We ran DFT (LDA) on YAl2N3 [P-3m1] and found that its computed Eg^dir is 1.367 eV.
When AlBN2 [Pmc2_1] (+3% uniaxial strain along [100]) is calculated with GW (G₀W₀@PBE), the computed Eg^dir is 5.966 eV.
When a free-standing 2D crystal of SnPtSe4 (-3% biaxial strain in its plane) is calculated with DFT-r2SCAN, the computed Eg^dir is 1.401 eV.
When Ba3HfSn2O9 [P4/mmm] is calculated with DFT-PBE, the computed Eg^dir is 1.532 eV.
When ordered AlSb0.5As0.5 [P-4m2] is calculated with PBEsol0, the computed Eg^dir is 1.996 eV.
When Ga2S2Te [I4_1md] (at 1 GPa) is calculated with HSE06@PBE, the computed Eg^dir is 2.948 eV.
We ran GLLB-SC on InP (+2% biaxial strain in the (001) plane) and found that its computed Eg^dir is 1.197 eV. Experimentally, unstrained InP (sphalerite, F-43m) has a band gap of 1.35 eV (at Γ).
When BiSbSeTe2 [R3m] is calculated with GW (G₀W₀@PBE) (remark: doubtful: the gap is so narrow that the bands may be crossed or inverted), the computed Eg^dir is 0.125 eV.
We ran GW (G₀W₀@LDA) on galena (PbS) [Fm-3m] and found that its computed Eg^dir is 0.680 eV. Experiment gives PbS (Fm-3m) a smallest direct gap of 0.41 eV (rocksalt, 300 K, direct).
We ran PBE+D3(BJ) on ordered Hf0.6Zr0.4S2 [C2/m] and found that its computed Eg^dir is 0.935 eV.
We ran DFT-PBEsol on Pb2HfTiO6 [R3m] and found that its computed Eg^dir is 2.735 eV.
We ran vdW-DF-cx on Zn3GeO4 [R3m] and found that its computed Eg^dir is 0.824 eV.
We ran PBE0@PBE on berlinite (AlPO4) (+3% uniaxial strain along [11-20], other dimensions held) and found that its computed Eg^dir is 8.377 eV.
We ran PW91 on PbCl2 [Fm-3m] (+1.5% uniaxial strain along [110]) and found that its computed Eg^dir is 3.948 eV. Experiment gives PbCl2 (Pnma) a band gap of 4.86 eV (probably a direct gap, at an unstated temperature, from optical spectra, on microcrystals embedded in NaCl).
When Cs2HfS3 [P2_1/m] (-2.25% uniaxial strain along [001]) is calculated with WC, the computed Eg^dir is 1.433 eV.
When monoclinic InNbO4 (+3.6% shear strain between [001] and [010]) is calculated with HSE06@PBE, the computed Eg^dir is 5.162 eV.
We ran GW (G₀W₀@PBE) on La2O3 [P6/mmm] (started as P321) and found that its computed Eg^dir is 3.023 eV. In the lab, La2O3 (C-form, Ia-3) shows an optical gap of 5.6 eV (film, onset of strong absorption, UV absorption edge).
When GeBi3SbS7 [P3m1] is calculated with optB88-vdW, the computed Eg^dir is 0.577 eV.
When Sr2HfZrO6 [P2_1/c] (+0.8% biaxial strain in the (001) plane) is calculated with HSE06@PBE, the computed Eg^dir is 5.735 eV.
When TaMnCoAl [F-43m] is calculated with DFT-r2SCAN, the computed Eg^dir is 0.544 eV.
We ran HSE06@PBE on MgCdZn2O4 [P3m1] (-1.5% biaxial strain in the (0001) plane, other dimensions held) and found that its computed Eg^dir is 1.840 eV.
We ran LAK on Ga3B2N5 [I-4m2] (+3% shear strain between [001] and [110]) and found that its computed Eg^dir is 3.543 eV.
When NaYbSe2 [R-3m] is calculated with HSEsol (remark: 4f levels left out), the computed Eg^dir is 3.801 eV.
When ordered InP0.5As0.5 [P-4m2] is calculated with DFT-PBEsol (remark: doubtful: the gap is so narrow that the bands may be crossed or inverted), the computed Eg^dir is 0.053 eV.
We ran GW (G₀W₀@PBE) on cubic perovskite LiTaO3 and found that its computed Eg^dir is 4.575 eV. Measurements on LiTaO3 (R3c) find a smallest direct gap of 4.9 eV (298 K).
We ran GFN1-xTB (tight binding) on ordered Si0.1Ge0.9 [Imm2] (remark: doubtful: the gap is so narrow that the bands may be crossed or inverted) and found that its computed Eg^dir is 0.088 eV.
We ran PBE0@PBE on SnGe2N4 [Imma] and found that its computed Eg^dir is 2.242 eV.
When CaCl2 [Fm-3m] (on the lattice of SrCl2) is calculated with DFT-PBE, the computed Eg^dir is 4.879 eV. Experiment gives unstrained CaCl2 (Pnnm) a band gap of 10.5 eV (single crystal, XPS and quantum yield).
We ran DFT-PBE on c-BN and found that its computed Eg^dir is 8.778 eV. In the lab, BN (hexagonal layered, P63/mmc) shows a smallest direct gap of 6.36 eV (film, 300 K, photocurrent excitation spectroscopy).
When cubic perovskite PbZrO3 (at 4 GPa) is calculated with HSE06@PBE, the computed Eg^dir is 3.495 eV.
We ran DFT-r2SCAN on a free-standing 2D crystal of GeSb2Se4 (-1% uniaxial strain in its plane, at right angles to a shortest lattice vector) and found that its computed Eg^dir is 0.522 eV.
When ordered Hg0.5Zn0.5S [P3m1] is calculated with DFT-HSE06, the computed Eg^dir is 1.368 eV.